wurtzite GaP (P63mc) was studied in DFT (LDA), where its bulk modulus equals 86 GPa. When GaP (F-43m) is measured, the bulk modulus is 89.3 GPa.

RuPdSn8 (I-4c2, no. 120) was studied in SevenNet-0 (machine-learned potential), where its bulk modulus equals 57 GPa.

MgZnI4 (P2/m, no. 10) was studied in MACE-MPA-0+D3(BJ) (machine-learned potential), where its bulk modulus equals 20 GPa.

LaIn2N3 (P-3m1) was studied in DFT-r2SCAN, where its bulk modulus equals 154 GPa.

Pb3ZrNb2O9 (Pm, no. 6) was studied in MACE-MPA-0 (machine-learned potential), where its bulk modulus equals 102 GPa.

CrGa4 (C2/m, no. 12) was studied in PET-OMat-S (machine-learned potential) (remark: doubtful: it relaxed to a cell whose proportions differ from the given one's by over 8%), where its bulk modulus equals 104 GPa.

Cd2ZnTe3 (I-4m2) was studied in PET-OMat-S+D3(BJ) (machine-learned potential), where its bulk modulus equals 42 GPa.

Within RPBE, PtSi (Pm-3m, no. 221) (cell parameters taken from CoSi) is found to have a bulk modulus of 644 GPa.

Within revPBE+D3(BJ), In3PAsSb (Imm2, no. 44) is found to have a bulk modulus of 55 GPa.

Within r2SCAN+D4, GaAlSb2 (Pmn21, no. 31) is found to have a bulk modulus of 56 GPa.

La2FeAlO6 (P4/mmm) was studied in PET-OMat-S (machine-learned potential), where its bulk modulus equals 128 GPa.

Within MACE-MPA-0 (machine-learned potential), cubic SnTiO3 is found to have a bulk modulus of 187 GPa. When SnTiO3 (R-3) is measured, the bulk modulus is 23 GPa (synchrotron powder diffraction in a diamond anvil cell to 19 GPa).

CoAl5 (R-3c, no. 167) was studied in EAM (force field), where its bulk modulus equals 91 GPa.

CoNi3GeSi3 (Pm, no. 6) was studied in MACE-MPA-0 (machine-learned potential), where its bulk modulus equals 165 GPa.

In2Ga3AlN6 (P3m1, no. 156) was studied in DFT-r2SCAN, where its bulk modulus equals 173 GPa.

Within MACE-MPA-0 (machine-learned potential), TiSiC2 (P3m1, no. 156) is found to have a bulk modulus of 160 GPa.